First-principles data

compound, space group, system, expt., theory, remark, net spin moment [μB per atom]
Hf2MnRu, Fm-3m, cell parameters taken from Ta2MnRu, -, GGA-PBEsol, -, 0.1
CaRhMnSi2, I-4m2, -, -, r2SCAN+rVV10, -, 0.5
FeNi2Se4, C2/m, -, -, r²SCAN, doubtful, 0.2
K2CrOCl5, Cm, -, -, r²SCAN, -, 0.1
MnZnSi, I4/mmm, -, -, GGA-PBEsol, doubtful, 0.1
Co8Al3C, P422, -, -, DFT-LDA, -, 0.6
1T-MnSe2, -, "biaxial ε∥ = +1.5%, (0001) plane", "MnSe2 (P-3m1): saturation moment per atom = 1.3 μB (monolayer, film, approximate, MBE-grown on GaSe-seeded GaAs)", r2SCAN+rVV10+SOC, -, 1.0
ReFe4, I4/mmm, -, -, DFT-LDA, -, 1.7
O, P42/mnm, -, -, DFT-LDA, -, 1.0
Hf2Zr3VN6, P-62m, -, -, HSEsol, -, 0.1
EuMoCoP2, I-4m2, cell parameters taken from EuFeCoP2, -, r²SCAN, -, 1.7
CrRh4, I4/m, +1% uniaxial strain along [100], -, MGGAC, -, 0.3
TaRhAuMn, I-4m2, -, -, optB88-vdW, -, 0.0
Au2CrO2, P-3m1, -, -, r2SCAN+SOC, "doubtful: the k-mesh, or the interpolation on it, may be too coarse", 0.5
Mg5TiAl2, C222, -, -, r²SCAN, -, 0.2
HfV2N, P4/nmm, cell parameters taken from HfTa2N, -, r2SCAN+SOC, doubtful, 0.2
Mg3Y2Mn, P4/mmm, -, -, optB88-vdW, -, 0.5
CaFe2Al3, P4/mmm, +1.12% shear deformation between [110] and [001], -, r²SCAN, -, 0.8
CoNiCu4, P4/mmm, -, -, r²SCAN, -, 0.3
CrGeS2, R-3m, on the lattice of CrSnS2, -, HSE, -, 0.7
BeHgMnSe3, Imm2, on the lattice of BeHgCdSe3, -, GGA-PBEsol, -, 0.8
TiMoPtNi, Pmmm, cell parameters taken from VMoPtNi, -, SCAN, -, 0.0
L10 CoPt, -, "+2% strain along [001], no Poisson relaxation", unstrained CoPt (P4/mmm): net moment = 1.2 μB/atom, HSE, -, 1.3
MgCu2VTe4, I-42m, cell parameters taken from MgCu2SnTe4, -, optB88-vdW, -, 0.1